[HSE06] Hf2SSe3 (space group P3m1): theoretical bandgap energy = 1.09 eV; vs observed: Hf2SSe3 (alloy, P-3m1): band gap 1.35 eV (300 K, optical absorption edge)
[r2SCAN] HfWN2 (space group No. 12): theoretical bandgap energy = 0.00 eV